Simulation summary

Calculations on a (11$\bar{2}$0)-oriented Hg$_3$STe$_2$ surface (P3m1) (4.5 Å film) with PBEsol yield an ionization energy of 5.2 eV. Calculations on a (1 1 0)-oriented BeSnP$_2$ surface (I$\bar{4}$2d) (5.7 Å film) with BLYP yield an electron affinity of 4.8 eV. Calculations on LiSbF$_2$Br$_2$ (Pmn2$_1$) with PBE0@PBE yield a calculated band gap of 4.5 eV. With PBEsol, we obtain for the (11-20) surface of SnSi2Ge3 (P3m1) (8.1 Å film, hydrogen-capped) a surface energy relative to the bulk and H2 molecules of 0.266 J/m². Calculations on the (11-20) surface of MgZn3O4 (P3m1) (8.2 Å film) with PBE yield an ionization energy of 5.8 eV. With PBEsol, we obtain for MgZn$_2$O$_3$ (C2) a calculated smallest direct gap of 1.397 eV. Measurements on MgZn2O3 (alloy, P63mc) find a band gap of 3.99 eV (film, optical transmission). Calculations on PbCdSSe (P3m1) with PBE yield a formation energy of -0.5 eV/atom. With PW91, we obtain for Nb on the Ti site in Sr$_3$ZrTi$_2$O$_9$ (P$\bar{3}$) (1 in 6) (remark: doubtful) a net spin moment of the cell of 0.007 μB and a largest spin moment on one atom of 0.001 μB.